Calculated properties

La₃YO₆ in Pm, #6 by PBEsol -> theoretical minimum direct energy gap 3.913 eV
GaAl7N8 in Pm by HSE06@PBE -> theoretical minimum direct energy gap 5.201 eV
Hf₂ZrGeO₈ in C222, #21 by PBE0 -> theoretical minimum direct energy gap 6.250 eV
Lu2Si2O7 in C2/m by HSE06@PBE -> theoretical minimum direct energy gap 6.621 eV [measured: optical gap 7.15 eV (10 K, exciton peak in synchrotron VUV luminescence excitation)]